DFT results

Calculations on Li5Te2I in #160 with HSEsol yield a calculated minimum direct band gap of 3.73 eV and a mass per unit volume of 3.54 g/cm³. Experiment gives MgSc2Se4 (Fd-3m) an optical gap of 2.3 eV (a weak edge, below a stronger one near 2.8 eV, at 295 K, from a Tauc plot of absorption, on a powder). Calculations on MgSc2Se4 in #74 with HSE06 hybrid DFT yield a calculated minimum direct band gap of 1.56 eV. With HSEsol, we obtain for Ba2ZnSe3 in #62 a calculated minimum direct band gap of 2.49 eV, a mass per unit volume of 5.52 g/cm³ and a formation energy with respect to competing phases of -12 meV per atom. Calculations on TlPb2F5 in #63 with HSE06 hybrid DFT yield a calculated minimum direct band gap of 4.75 eV. With HSE06 hybrid DFT, we obtain for RbP2N3F2 in P31m a calculated minimum direct band gap of 6.89 eV. With DFT (PBE), we obtain for Na2CuF4 in #14 a calculated minimum direct band gap of 1.23 eV. With r²SCAN+rVV10, we obtain for RbScTiO4 in P-1 a calculated minimum direct band gap of 3.80 eV. Calculations on Cs2BeMn2Te4 in #72 with HSE06 hybrid DFT yield a calculated minimum direct band gap of 2.88 eV. With r2SCAN meta-GGA, we obtain for Cs2GeIF5 in #174 a calculated minimum direct band gap of 3.31 eV. Calculations on LaZnNTe in #186 with HSE06 hybrid DFT yield a calculated minimum direct band gap of 3.03 eV. When K2O2 (Cmce) is measured, the density is 2.4 g/cm³. Calculations on K2O2 in #64 with HSE06 hybrid DFT yield a calculated minimum direct band gap of 4.08 eV, a mass per unit volume of 2.39 g/cm³ and a formation energy with respect to competing phases of -120 meV per atom. Measurements on MoF3 (R-3c) find a density of 4.64 g/cm³ (VF3 type, rhombohedral, powder, directly observed density, not X-ray). Calculations on MoF3 in R-3c with r²SCANh yield a calculated minimum direct band gap of 3.82 eV and a mass per unit volume of 4.48 g/cm³. Calculations on ScUO4 in C2/c with HSE06 hybrid DFT yield a calculated minimum direct band gap of 2.70 eV. In the lab, FeS (hexagonal troilite, P-62c) shows a band gap of 0.04 eV. With r²SCAN+rVV10, we obtain for FeS in #119 a calculated minimum direct band gap of 0.40 eV. With HSE06 hybrid DFT, we obtain for half-Heusler LiZnP a calculated minimum direct band gap of 2.51 eV, a mass per unit volume of 3.64 g/cm³ and a formation energy with respect to competing phases of -129 meV per atom. Calculations on KPt2Te3 in R-3m with HSE06 hybrid DFT yield a calculated minimum direct band gap of 0.95 eV. Calculations on Cs2SrThO4 in #10 with HSE06 hybrid DFT yield a calculated minimum direct band gap of 3.70 eV. Calculations on BaPb(BO3)2 in #148 with DFT (PBE) yield a calculated minimum direct band gap of 2.23 eV. In the lab, PbSnS3 (Pnma) shows a band gap of 1.05 eV (orthorhombic). With HSE06 hybrid DFT, we obtain for suredaite (PbSnS3) a calculated minimum direct band gap of 1.64 eV. With DFT (PBE), we obtain for Ba2InBSe5 in #26 a calculated minimum direct band gap of 1.62 eV. Calculations on In2Al3F15 in #187 with HSE06 hybrid DFT yield a calculated minimum direct band gap of 7.39 eV. Calculations on marcasite LiO2 in Pnnm with HSE06 hybrid DFT yield a calculated minimum direct band gap of 2.36 eV. With HSE06 hybrid DFT, we obtain for Ag2VO4 in P-1 a calculated minimum direct band gap of 0.48 eV. Calculations on CsLuO2 in P3121 with HSE06 hybrid DFT yield a calculated minimum direct band gap of 4.73 eV. Calculations on BrClO4 in P21 with HSE06+D3 yield a calculated minimum direct band gap of 3.95 eV, a mass per unit volume of 2.76 g/cm³ and a formation energy with respect to competing phases of 288 meV per atom. Calculations on Tl2LuYTe4 in #121 with HSEsol yield a calculated minimum direct band gap of 1.39 eV, a mass per unit volume of 7.40 g/cm³ and a formation energy with respect to competing phases of 226 meV per atom. With HSE06 hybrid DFT, we obtain for Tl2GeF6 in Fm-3m a calculated minimum direct band gap of 6.03 eV. Calculations on Sr2Co2O5 in Amm2 with HSE06 hybrid DFT yield a calculated minimum direct band gap of 2.08 eV and a mass per unit volume of 5.23 g/cm³. With PBE0, we obtain for KIO2F2 in #29 a calculated minimum direct band gap of 6.77 eV, a calculated E_g^SOC of 6.51 eV, a mass per unit volume of 3.57 g/cm³ and a formation energy with respect to competing phases of -49 meV per atom. With HSE06 hybrid DFT, we obtain for Cs6AgSbTe in P-6 a calculated minimum direct band gap of 1.01 eV. With HSE06+D3, we obtain for Mn4AsBr5 in #12 a calculated minimum direct band gap of 2.69 eV and a mass per unit volume of 4.92 g/cm³. With r2SCAN meta-GGA, we obtain for Ag2MnSnTe4 in #121 a calculated minimum direct band gap of 0.20 eV.